At the GGA-PBE level, a (11-20) slab of ordered Sn0.5Ge0.5Se0.5Te0.5 (R3m) (6.3 Å film) (remark: doubtful: it includes the strain energy of another functional's geometry) shows a surface formation energy of 0.32 J m-2.
At the LDA level, the (001) surface of rutile SnO2 (P42/mnm) (8.0 Å film) shows an ionisation energy of 6.60 eV. Experiment gives SnO2 (rutile, P42/mnm) an ionisation energy of 8.5 eV.
According to LDA, a (100) slab of ordered Sn0.5Si0.5O2 (Pmn21) (4.4 Å film) has an ionisation energy of 7.24 eV.
According to PET-OMat-S (machine-learned potential), a (010) slab of CoAgAs4 (P21/c) (9.0 Å film) has a surface formation energy of 0.47 J m-2.
At the r²SCAN level, a neutral missing Si atom (VSi) (site 2 of 2) in ordered Ge0.25Si0.75O2 (Cmmm) (24-atom cell, from the pure elements) shows a formation energy E_f of 14.99 eV.
According to HSE, a Pb substitutional on Bi (PbBi) in a sheet of GeBi2Te4 (under +1% of biaxial strain in its plane, 1 in 8) (remark: doubtful: the k-mesh, or the interpolation on it, may be too coarse) has a vacuum work function of 5.50 eV.
At the GGA-PBE level, a (11-20) slab of CSi3 (P3m1) (6.8 Å film) shows an ionisation energy of 4.70 eV.
According to HSE06@PBE, GaAl3N4 (P-43m) has a computed widest band gap in the vicinity of the Fermi level of 4.680 eV and a computed gap between the highest occupied and lowest unoccupied levels of 4.680 eV. In the lab, Al0.75Ga0.25N (alloy, wurtzite, P63mc) shows a band gap of 5.25 eV (film, 300 K, deep-UV photoluminescence).
At the GGA-PBEsol level, a W substitutional on Na (WNa) in ferroelectric NaNO2 (1 in 8) shows a substitution energy of 2.79 eV.
At the LDA level, a (11-20) slab of In2CO (P-6m2) (3.9 Å film) (remark: doubtful: it includes the strain energy of another functional's geometry) shows a surface formation energy of 0.89 J m-2.
According to PBE+D3(BJ), an isolated sheet of NbSe2 (P63/mmc) (2 layers) has a cleavage energy of 0.58 J m-2.
At the r2SCAN+D3(BJ) level, a neutral missing S atom (VS) (site 3 of 4) in ordered Mo0.75W0.25S2 (Imm2) (24-atom cell, from the pure elements) shows a formation energy E_f of 3.45 eV.
At the MACE-MPA-0 (machine-learned potential) level, ScTaO4 (I41md) shows an elastic tensor component C44 of 89.74 GPa.
According to PBE+D3(BJ), an isolated sheet of ordered W0.75Mo0.25S2 (Cm) (2 layers) (remark: doubtful) has an ionisation energy of 5.23 eV.
According to PBE+D3(BJ), a sheet of Hf2ZrSe6 (R-3) (2 layers) has a cleavage energy of 0.45 J m-2.
At the LDA level, CsCrS2 (R-3m) shows a maximum local spin moment of 3.346 μB.